First-principles data

crystal  space group  case  expt.  method  remark  result
cubic Cu2Te  Fm-3m  -  -  HSE06  -  cell volume per atom 19.7 Å3/atom
rhombohedral InSb2Te  R-3m  -  -  r2SCAN+rVV10, from the optical spectrum  -  ω_p,intra 8.41 eV
orthorhombic InBO3  Pnnm  -  -  r2SCAN, averaged at 300 K  -  average hole effective mass 2.12 mₑ
ScHf3BN3  Pm-3m  -  -  r2SCAN  -  formation energy from the elements -1.77 eV atom⁻¹
orthorhombic Ba2NbO3N  Imm2  -  -  r2SCAN  -  ρ_calc 6.13 g cm⁻³; E_hull (compound itself excluded from the hull) 20 meV/atom; cohesive energy 6.04 eV atom⁻¹
orthorhombic SrZnSb2  Pnma  -  -  r2SCAN+rVV10  -  formation energy from the elements -0.69 eV atom⁻¹
V2SnC MAX phase  P63/mmc  -  -  PBEsol  -  calculated energy gap 0.00 eV
Na2MgSiO4  Pna21  -  volume = 12.63 Å³/atom (293 K, diffraction)  r2SCAN  -  cell volume per atom 12.7 Å3/atom
TlCrSnS4  P2/m  -  -  r2SCAN+rVV10  -  m*_DOS,e 2.10 mₑ; effective electron mass m_n* in the direction of lowest mass 0.49 mₑ; splitting between the lowest and next conduction bands at the conduction band minimum 0.95 eV; hole DOS mass 0.80 mₑ; minimum eigenvalue of the hole effective-mass tensor 0.25 mₑ; highest hole effective mass in any crystal direction 1.51 mₑ
NaSn2SbS4  Cm  -  -  HSE06  -  calculated minimum vertical gap between the valence and conduction bands 0.66 eV
tetragonal Sr2Ca3Ge3  I-42m  -  -  r2SCAN  -  cell volume per atom 29.6 Å3/atom
cubic HfPdGe  F-43m  -  -  r2SCAN+rVV10  -  formation energy from the elements -0.78 eV atom⁻¹
rock-salt BaO  Fm-3m  -  highest zone-centre phonon = 146 cm⁻¹ (infrared TO mode)  r2SCAN  without LO-TO splitting  highest Γ-point phonon frequency 103 cm⁻¹
BaSi2  P6/mmm  -  volume = 26.87 Å³/atom (diffraction)  r2SCAN  -  cell volume per atom 25.2 Å3/atom
Na2CaHg  P4mm  -  -  r2SCAN+rVV10  -  magnetization M 0.00 μB per atom
orthorhombic Ti2SnSb3  Fmm2  -  -  r2SCAN, for the best-conducting or the mean polarisation  -  energy of the first plasmon for the polarisation of highest conductivity or averaged over polarisations 17.01 eV
perovskite-type NdRh3B  -  -  saturation moment per atom = 0.46 μB (polycrystal, magnetization at 2 K in 120 kOe)  r2SCAN  4f moments left out; the magnetic order is undecided  magnetization M 0.13 μB per atom
spinel Sn3N4  Fd-3m  -  -  HSE06  -  cell volume per atom 13.0 Å3/atom
monoclinic Na2CO3  C2/m  -  -  HSE06+D3  -  magnetization M 0.00 μB per atom
tetragonal RaBaN2H2  P4mm  -  -  PBEsol  -  ρ_calc 6.16 g cm⁻³
CaRhH7  Cm  -  -  HSE06  -  calculated minimum vertical gap between the valence and conduction bands 4.17 eV
orthorhombic NaCa4(BO3)3  Ama2  -  -  r2SCAN  -  ion-clamped dielectric constant 2.96; minimum optical vibrational frequency 47 cm⁻¹; frequency of the highest optical mode at the Γ point (LO–TO splitting included) 1378 cm⁻¹; 1/ε_∞ − 1/ε_0 0.271
tetragonal LaRuBN  P4/nmm  -  -  linear response in PBEsol  -  electron-phonon mass enhancement parameter λ 0.66
Sm2O2S  P-3m1  temperature: 300  -  r2SCAN  -  lattice thermal conductivity along the most conductive direction at 300 K (BTE, r2SCAN) 16.10 W/m-K; mean κ_lat at 300 K with no phonon–isotope scattering (r2SCAN phonon BTE) 15.14 W/m-K; four-phonon contribution to the total scattering rate of heat-carrying phonons at 300 K (BTE, r2SCAN) 4 %; phonon mean free path at which the normalized cumulative κ_L reaches 0.5 (BTE with r2SCAN, T = 300 K) 70.2 nm